Calculated properties

- defect chalcopyrite Ga2ZnSe4: hybrid DFT (HSE06) hole Fermi surface complexity factor (HSE06) 1.5, minimum effective mass of holes over all directions at the HSE06 level 0.79 mₑ, maximum effective mass of holes over all directions with the HSE06 hybrid functional 0.80 mₑ, minimum vertical separation between the two highest valence bands near the VBM (HSE06) 0.02 eV, assured HSE06 complexity factor for holes 1.5, assured hole density-of-states effective mass (HSE06) 1.03 mₑ
- WSe2 (P63/mmc): an optimally tuned hybrid with spin-orbit coupling calculated energy gap 1.0 eV; vs expt.: band gap 1.2 eV (2H)
- MgFe47Ge16 (I4/mmm): DFT (r2SCAN) bulk modulus B 157 GPa
- CdTe: hybrid DFT (HSE06) calculated energy gap 1.6 eV; vs expt.: band gap 1.44 eV
- Ta5ZrC5 (101) (No. 12): DFT (r2SCAN) γ_surf 2.0 J/m^2
- ordered Mg0.5Hg0.5Se0.5S0.5 (No. 160): derived from HSE06, and from the study of doping limits (r2SCAN+rVV10, against HSE06's band edges) width of the Fermi-level window between the doping limits 1.79 eV
- Ni9Mg2La (01-15) (No. 166): DFT (r2SCAN) γ_surf 1.8 J/m^2
- ilmenite KSbO3: DD-RSH-CAM with spin-orbit coupling calculated energy gap 6.5 eV
- K3GaO3 (C2/m): an optimally tuned hybrid (PBE-based, with a spin-orbit correction) min. direct gap minus E_g (optimally tuned hybrid DFT) 0.00 eV
- MgKP (No. 129): QSGW with the vertex vertex-corrected QSGW band gap 2.98 eV, minimum vertical gap E_g,dir at the vertex-corrected QSGW level 3.02 eV
- Mo2Ti2C3 (31-1) (No. 12): DFT (r2SCAN) vacuum work function 4.0 eV
- Hf2Al3C4 (P63/mmc), interstitial Be: DFT (r2SCAN) binding energy of a single interstitial Be atom -2.42 eV, V(host + one Be atom) − V(host) 5.7 Å^3, M_tot(host cell + one Be atom) − M_tot(host cell) 0.00 Bohr magnetons